Calculated properties

## InAl2P3 (space group P3m1), +1% uniaxial strain along [1-100]
GFN1-xTB (tight binding) results
strain energy: 0.596 meV/atom
σ_uniaxial (tensile > 0): 0.831 GPa

## LaBaAlTiO6 (space group F-43m)
r2SCAN meta-GGA results
calculated band gap: 3.27 eV

## zincblende mercury telluride
r2SCAN meta-GGA results
remark: without LO-TO splitting
ω_max(Γ): 101 cm⁻¹
lab value: HgTe (zinc blende, F-43m): highest zone-centre phonon = 116 cm⁻¹ (film, 1.5 K, resonant Raman scattering)

## Sb2STe2, free-standing 2D crystal, under an in-plane biaxial strain of +0.75%
PBE+D2 results
remark: doubtful
conduction band minimum below the vacuum level: 4.93 eV

## ReSSe (space group P-6m2)
PW91 results
density of states within about 0.2 eV of the Fermi energy: 0.844 states/eV per atom

## niobium vanadium silicide NbV2Si6 (space group C2/m)
PET-MAD-S 1.6 (machine-learned potential) results
Voigt–Reuss–Hill shear modulus: 139.4 GPa
E_VRH: 327.0 GPa

## Ga3AlB2N6 (space group P-6m2)
MACE-MPA-0 (machine-learned potential) results
remark: doubtful: it includes the strain energy of another functional's geometry
formation energy per atom: -0.01 eV/atom

## TaWS2Se2 (space group P3m1), +2.4% isotropic strain within the (0001) plane
PBE+D3(BJ) results
density of states within about 0.2 eV of the Fermi energy: 0.433 states/eV per atom
strain energy: 16.40 meV/atom
mean in-plane stress (negative in compression): 5.500 GPa

## W2Ru3 intermetallic (space group I4/mmm)
DFT (PBEsol) results
density of states within about 0.2 eV of the Fermi energy: 0.890 states/eV per atom

## lead tin titanium oxide Pb2SnTiO6 (space group P4/mmm)
r2SCAN meta-GGA results
remark: doubtful: it includes the strain energy of another functional's geometry
formation energy per atom: -2.10 eV/atom

## TaNi3 (space group Pmmn)
MACE-MPA-0 (machine-learned potential) results
formation energy per atom: -0.36 eV/atom

## hafnium zirconium titanium nitride HfZr4TiN6 (space group Cm), -2.4% isotropic strain within the (100) plane
DFT (PBE) results
longest Zr–neighbour distance in the first coordination sphere: 2.365 Å
strain along the (100) plane normal: 2.167 %

## rutile magnesium fluoride (space group P4_2/mnm)
DFT (PBEsol) results
bulk elastic modulus: 100 GPa
lab value: bulk modulus = 101.9 GPa (adiabatic)

## GaAlSb2 (space group P-4m2)
DFT (PBE) results
Voigt–Reuss–Hill shear modulus: 29.11 GPa
E_VRH: 72.51 GPa
second-order elastic constant C11: 91.23 GPa
second-order elastic constant C12: 17.47 GPa
second-order elastic constant C13: 33.64 GPa

## ordered Hf0.2Ti0.8N (space group I4/m), -3% isotropic strain within the (100) plane
r2SCAN meta-GGA results
density of states within about 0.2 eV of the Fermi energy: 0.409 states/eV per atom
mean in-plane stress (negative in compression): -21.84 GPa

## half-Heusler TaFeSb (space group F-43m), uniaxial [110] strain of -1.5%
DFT (PBE) results
remark: without LO-TO splitting
ω_max(Γ): 275 cm⁻¹